## GaS, 2D form
DFT-PBE results
calculated widest gap near the Fermi level: 2.581 eV
calculated gap between filled and empty levels: 2.581 eV

## CsSi [Cmcm], neutral B interstitial, 36-atom cell, Cs-rich
PET-OMat-S (machine-learned potential) results
formation energy: 1.26 eV

## HfTiB4 [P6/mmm], Ag atom occupying a Ti lattice site, site fraction 1/4
LAK results
density of states within about 0.4 eV of the Fermi level: 0.149 states/eV per atom

## matlockite-type YOCl, (100)-oriented surface, 9.8 Å thick film
DFT-PBE results
electron affinity: 1.75 eV

## La2SnS5 [Pbam], (100)-oriented surface, 7.9 Å thick film
DFT-PBE results
ionization potential: 6.20 eV

## RbYS2 [R-3m], neutral S vacancy, supercell size: 28 atoms
optB88-vdW results
remark: doubtful
net spin moment of the cell: 0.260 μB
largest spin moment on one atom: 0.076 μB

## ZrTiN2O [Cc], (010)-oriented surface, 10.8 Å thick film
DFT-PBE results
ionization potential: 5.68 eV

## SiGeO4 [Cmmm], (010)-oriented surface, 9.3 Å thick film
DFT-PBE results
calculated smallest direct gap: 1.833 eV

## In3Ga3SbAs5 [Cm]
PET-MAD-S 1.6 (machine-learned potential) results
shear modulus (Hill average): 29.97 GPa
Young's modulus (Hill average): 76.17 GPa
highest zone-centre vibration of the computed cell: 240.2 cm⁻¹
energy of mixing from InGaSb2 and InGaAs2 in the R3m structure: -5.838 meV/atom
Poisson's ratio (Hill average): 0.271
Vickers hardness (empirical estimate): 4.526 GPa

## AlB2N3 [Cmc21], neutral N interstitial, supercell size: 48 atoms
PBE+D3(BJ) results
calculated widest gap near the Fermi level: 3.017 eV
calculated gap between filled and empty levels: 0.976 eV

## GeSi2N4 [R3m], neutral Ge vacancy (4-fold site), 28-atom supercell, elemental reference states
DFT-PBE results
formation energy: 7.65 eV

## Si3C2Sn [Cm]
DFT-PBE results
remark: doubtful
density of states within about 0.4 eV of the Fermi level: 0.128 states/eV per atom

## WMoSe4 [P-6m2], Sb atom occupying a Se lattice site (next to 3 W), site fraction 1/16
rev-vdW-DF2 results
calculated widest gap near the Fermi level: 0.783 eV
calculated gap between filled and empty levels: 0.000 eV
observed: Mo0.5W0.5Se2 (monolayer, P63/mmc): optical gap = 1.57 eV (monolayer, 300 K, photoluminescence)

## HfGeSiN4 [I212121]
DFT-PBEsol results
volume: 11.1 Å³/atom

## Sn5Ge5H4, 2D form
PBE+D3(BJ) results
ionization potential: 4.47 eV

## BiSbSe3 [R3m], 2D form, 1 monolayer
PBE+D3(BJ) results
remark: doubtful
electron affinity: 4.89 eV

## Ga2AsP [Cm]
PET-OMAD-S (machine-learned potential) results
volume: 21.3 Å³/atom

## BaSr2Ca15 [C2/m]
DFT-r2SCAN results
formation energy: 0.02 eV/atom

## Mn2FeCo3P3 [Amm2]
DFT-PBEsol results
remark: doubtful: the average over energy may be far from the value at the Fermi level itself, and can even change the other way
density of states within about 0.4 eV of the Fermi level: 0.646 states/eV per atom
spin polarisation near the Fermi level: -31.28 %

## Ta2W2Mo [Fmm2]
DFT-PBE results
remark: doubtful: it includes the strain energy of another functional's geometry
formation energy: -0.04 eV/atom

## CoP [Pnma], (100)-oriented surface, 10.0 Å thick film
DFT-PBE results
remark: doubtful: it includes the strain energy of another functional's geometry
surface energy: 1.93 J/m2

## monoclinic GaAlO3 [C2/m], (001) surface, 5.5 Å film
PBE+D3 results
ionization potential: 7.05 eV

## In2Ga2SbP3 [R3m]
SevenNet-l3i5 (machine-learned potential) results
volume: 25.7 Å³/atom

## NbMo [Cmm2]
DFT-PBEsol results
density of states within about 0.4 eV of the Fermi level: 0.703 states/eV per atom